With GGA-PBEsol, we obtain for GeSi3 (Pmn21) a calculated Eg^dir of 0.523 eV.
Measurements on bulk GeS (Pnma) find a smallest direct gap of 1.6 eV (single crystal, room-temperature absorption). With PBE0@PBE, we obtain for an atomically thin sheet of orthorhombic germanium monosulfide (Pnma, orthorhombic) (2 layers) a calculated Eg^dir of 2.960 eV.
Calculations on Sb3GaSe4Te2 (Cm, monoclinic) with r2SCAN+D3(BJ) yield a calculated Eg^dir of 0.578 eV.
Calculations on the (0001) facet of titanium monocarbide (P63/mmc, hexagonal) (8.6 Å film) with GGA-PBE yield a calculated Eg^dir of 0.449 eV.
Calculations on an atomically thin sheet of Ge2SiH (with F for the outermost H) with r²SCAN yield a calculated Eg^dir of 0.945 eV.
Calculations on the (010) facet of Ge2N2O (Cmc21, orthorhombic) (11.6 Å film) with LDA yield a calculated Eg^dir of 1.750 eV.
With HSE06@PBE, we obtain for the (010) facet of Ga3AlAs2P2 (Cm, monoclinic) (5.9 Å film) a calculated Eg^dir of 1.189 eV.
Experiment gives bulk CuCl (F-43m) a band gap of 3.3 eV. With r2SCAN+D3(BJ), we obtain for the (110) surface of zinc-blende CuCl (F-43m) (11.2 Å film) a calculated Eg^dir of 1.826 eV.
As measured, bulk AlAs (zinc blende, F-43m) has a smallest direct gap of 3.03 eV (300 K). With GGA-PBEsol, we obtain for the (110) facet of aluminum arsenide (4.0 Å film) a calculated Eg^dir of 2.064 eV.
Calculations on a (001)-oriented slab of zirconium dioxide (about 8 Å thick, with Ge for the outermost Zr) with GGA-PBE yield a calculated Eg^dir of 2.523 eV.
With HSE06@PBE, we obtain for the (001) facet of reidite (zirconium orthosilicate) (5.3 Å film) a calculated Eg^dir of 6.192 eV.
Calculations on the (0001) facet of Ga3NO3 (P63/m, hexagonal) (4.7 Å film) with HSE06@PBE yield a calculated Eg^dir of 2.134 eV.
With LDA, we obtain for the (11-20) facet of SrTiNi2Sb2 (R3m, rhombohedral) (4.3 Å film) a calculated Eg^dir of 0.433 eV.
Experimentally, bulk MgSe (zinc blende, F-43m) has a band gap of 4.05 eV (300 K). Calculations on the (11-20) surface of wurtzite MgSe (P63mc) (4.2 Å film) with PW91 yield a calculated Eg^dir of 3.513 eV.
In experiments on SnO2 (P42/mnm), the band gap is 3.6 eV (0 K). With GGA-PBEsol, we obtain for anatase-type stannic oxide a calculated Eg^dir of 1.864 eV.
Calculations on the (11-20) facet of B2NP (R3m, rhombohedral) (8.7 Å film) with optB88-vdW yield a calculated Eg^dir of 1.068 eV.
When bulk MgTa2O6 (P42/mnm) is measured, the band gap is 4.28 eV (absorption edge in optical transmission). With HSE06@PBE, we obtain for the (001) facet of trirutile-type magnesium tantalate (4.6 Å film) a calculated Eg^dir of 3.637 eV.
Calculations on an atomically thin sheet of ordered Sn0.5Ge0.5Se (P21/m, monoclinic) (2 layers) with GLLB-SC yield a calculated Eg^dir of 1.469 eV.
With GGA-PBE, we obtain for the (010) facet of In4AlGaAs6 (Cm, monoclinic) (6.3 Å film) a calculated Eg^dir of 0.800 eV.
As measured, bulk BaO (NaCl type, Fm-3m) has a smallest direct gap of 3.98 eV (single crystal, 2 K, direct gap at X point). With HSE06@PBE, we obtain for the (001) surface of rock-salt BaO (Fm-3m) (13.7 Å film) a calculated Eg^dir of 3.391 eV.
When bulk GaAs (sphalerite, F-43m) is measured, the band gap is 1.43 eV (at Γ). Calculations on the (10-10) facet of wurtzite gallium(III) arsenide (6.9 Å film) with HSE06@PBE yield a calculated Eg^dir of 1.818 eV.
Calculations on NbSeSBr2 (P-1, triclinic) with PBE+D3(BJ) yield a calculated Eg^dir of 1.340 eV.
With HSE, we obtain for the (110) facet of ZrPtGe (F-43m, cubic) (4.3 Å film) (remark: doubtful: the step to a band edge, which was taken from another method's bands, may not hold here) a calculated Eg^dir of 0.783 eV.
In the lab, GaP0.8As0.2 (alloy, F-43m) shows a smallest direct gap of 2.44 eV (polycrystal, 1e+17 carriers per cm³, 300 K, electroreflectance). Calculations on the (11-20) facet of ordered GaP0.8As0.2 (R3m, rhombohedral) (7.9 Å film) with r²SCAN yield a calculated Eg^dir of 1.919 eV.
Experimentally, bulk MgO (rocksalt, Fm-3m) has a band gap of 7.5 eV (approximate value). Calculations on the (110) surface of MgO (Fm-3m) (6.0 Å film) with PBE0@PBE yield a calculated Eg^dir of 4.263 eV.
Calculations on a (110)-oriented slab of gallium antimonide (about 9 Å thick) with GGA-PBE yield a calculated Eg^dir of 0.844 eV.
Calculations on the (010) facet of Ga2Al2P3As (Cm, monoclinic) (5.9 Å film) with GGA-PBE yield a calculated Eg^dir of 0.518 eV.
As measured, bulk Te (hexagonal, P3121) has a band gap of 0.34 eV. With GGA-PBE, we obtain for the (0001) facet of tellurium-I (6.0 Å film) (remark: doubtful) a calculated Eg^dir of 1.016 eV.
In the lab, AlN (F-43m) shows a smallest direct gap of 5.93 eV (film, spectroscopic ellipsometry). Calculations on zinc-blende aluminum nitride with HSE06@PBE yield a calculated Eg^dir of 5.581 eV.
With GGA-PBEsol, we obtain for the (001) facet of ordered Sc0.6Ga0.4N (C2/m, monoclinic) (14.8 Å film) a calculated Eg^dir of 1.049 eV.
With vdW-DF-cx, we obtain for the (001) facet of scheelite zirconium germanate (10.5 Å film) a calculated Eg^dir of 3.870 eV.
With HSE, we obtain for the (110) facet of Zn2SO (P4/mmm, tetragonal) (9.5 Å film) a calculated Eg^dir of 2.753 eV.